Calculated properties

Crystal & Symmetry & Case & experimental value & Functional & Remark & Result \\
\hline
Zr$_3$C$_2$ & R3m & - & - & DFT (PBEsol) & doubtful: the average over energy may be far from the value at the Fermi level itself, and can even change the other way & density of states N(E) averaged over approximately E$_F$ ± 0.4 eV 0.421 states/eV per atom \\
delta-TiH$_2$ & - & - & - & DFT (PBE) & - & density of states N(E) averaged over approximately E$_F$ ± 0.2 eV 0.582 states/eV per atom; mean magnitude of the group velocity on the Fermi surface 1.897 10⁵ m/s \\
(100) OsSnS surface & Pmn2$_1$ & 6.1 Å film & - & PBE0@PBE & doubtful: the step to a band edge, which was taken from another method's bands, may not hold here & calculated E$_g$^dir 1.224 eV \\
(11-20) Li$_2$F surface & P-3m1 & 4.3 Å film & - & DFT (PBEsol) & - & work function 1.95 eV \\
ordered InSe$_{0.5}$S$_{0.5}$ & P-3m1 & - & - & r²SCAN+D3(BJ) & - & calculated electronic band gap 1.01 eV \\
C49 TiSi2 & Cmcm & (001) surface, 3.6 Å film & - & DFT (PBEsol) & doubtful: it includes the strain energy of another functional's geometry & E$_{surf}$ 1.94 J m-2 \\
In2PAs & Pmn21 & Sb substituting for As, 1 in 8 & - & AM05 & - & calculated highest occupied to lowest unoccupied eigenvalue gap 0.085 eV \\
(110) ordered Na$_{0.5}$Li$_{0.5}$AlSe$_2$ surface & C222$_1$ & 13.2 Å film & - & DFT (PBEsol) & - & E$_{surf}$ 0.30 J m-2 \\
WMoTe4 & Pmma & sheet, 1 layer & - & HSE06@PBE & - & electron affinity χ 3.26 eV \\
(010) ordered PtGe$_{0.5}$Si$_{0.5}$ surface & Pmc2$_1$ & 11.9 Å film & - & DFT-LDA & - & E$_{surf}$ 2.07 J m-2 \\
(100) TiGeSi surface & Fdd2 & 3.7 Å film & - & DFT (PBEsol) & - & work function 3.99 eV \\
Au & - & - & volume 16.96 Å³/atom (diffraction) & r2SCAN meta-GGA & - & average volume per atom 17.5 Å³ per atom \\
(11-20) InAl$_2$N$_3$ surface & P3m1 & 6.5 Å film & - & r2SCAN meta-GGA & - & E$_{surf}$ 1.77 J m-2 \\
ordered WSe$_{1.5}$S$_{0.5}$ & Cm & two-dimensional crystal, 1 layer & - & PBE+D3(BJ) & doubtful & E$_{vac}$ − E$_{VBM}$ 5.34 eV \\
(10-10) cinnabar-type HgSe surface & P3$_1$21 & 9.8 Å film & - & r²SCAN+rVV10 & doubtful: it includes the strain energy of another functional's geometry & E$_{surf}$ 0.46 J m-2 \\
LaYO$_3$ & P-3m1 & - & - & DFT-LDA & - & calculated largest eigenvalue gap in the neighborhood of the Fermi level 3.825 eV; calculated highest occupied to lowest unoccupied eigenvalue gap 3.825 eV \\
(0001) Ag$_3$AuS$_2$ surface & R32 & 8.2 Å film & - & LAK & doubtful: it includes the strain energy of another functional's geometry & E$_{surf}$ 0.74 J m-2 \\
In2GaAl3N6 & P3m1 & neutral Ga-on-In antisite (site 1 of 2), 36-atom cell, from the pure elements & - & r2SCAN meta-GGA & doubtful: it includes the strain energy of another functional's geometry & formation energy -1.39 eV \\
C$_3$Si$_2$ & R3m & point defect $\mathrm{V_{C}}^{0}$ (site 1 of 6), 40-atom cell & - & HSEsol & - & calculated largest eigenvalue gap in the neighborhood of the Fermi level 0.832 eV; calculated highest occupied to lowest unoccupied eigenvalue gap 0.832 eV \\
(100) KCdSb surface & P4/nmm & 9.6 Å film & - & DFT (PBEsol) & - & electron affinity χ 2.79 eV \\
CoRu3Si8 & Pm-3m & - & - & AM05 & - & density of states N(E) averaged over approximately E$_F$ ± 0.4 eV 0.480 states/eV per atom \\
LaOI & P4/nmm & two-dimensional crystal, 1 layer & bulk LaOI (P4/nmm): optical gap 4.82 eV (powder, diffuse reflectance edge) & HSE06 hybrid DFT & - & calculated electronic band gap 4.82 eV \\
ordered Ge$_{0.1}$Si$_{0.9}$ & Cm & point defect $\mathrm{V_{Si}}^{0}$ (site 2 of 9), 30-atom cell, Si-rich & - & DFT (PBE) & doubtful: it includes the strain energy of another functional's geometry & formation energy 3.56 eV \\
ZrTi3S6O2 & Amm2 & - & - & MACE-MPA-0+D3(BJ) (machine-learned potential) & - & highest zone-center phonon frequency of the computed cell 516.9 cm⁻¹ \\
RbScO2 & R-3m & (11-20) surface, 6.4 Å film & - & DFT-LDA & - & E$_{surf}$ 0.98 J m-2 \\
(11-20) Ga$_2$AlAsSb$_2$ surface & P3m1 & 8.6 Å film & - & vdW-DF-cx & doubtful: it includes the strain energy of another functional's geometry & E$_{surf}$ 0.64 J m-2 \\
KSi$_3$P$_3$ & Pnma & - & - & DFT (PBE) & - & average volume per atom 24.0 Å³ per atom \\
(010) Mg$_2$SnO$_4$ surface & Pbam & 9.8 Å film & - & PET-OMat-S (machine-learned potential) & - & E$_{surf}$ 0.91 J m-2 \\
(10-10) LuF$_3$ surface & P-3m1 & 13.4 Å film & - & DFT (PBEsol) & - & electron affinity χ 2.15 eV \\
(001) Co$_2$Pd surface & Immm & 15.8 Å film & - & DFT (PBEsol) & - & density of states N(E) averaged over approximately E$_F$ ± 0.2 eV 1.130 states/eV per atom; spin polarization ratio near the Fermi energy -76.16 %; highest spin moment of any atom 1.980 μB \\
CoPd & R-3m & - & CoPd (alloy, Fm-3m): saturation moment per atom 1.165 μB (magnetic induction) & WC & - & net spin moment 1.07 μB/atom \\
MgGeP2 & I-42d & - & MgGeP2 (sphalerite, F-43m): band gap 2.0 eV & HSE06 hybrid DFT & doubtful: the k-points may have missed a band edge, or a crossing of bands & calculated electronic band gap 2.19 eV \\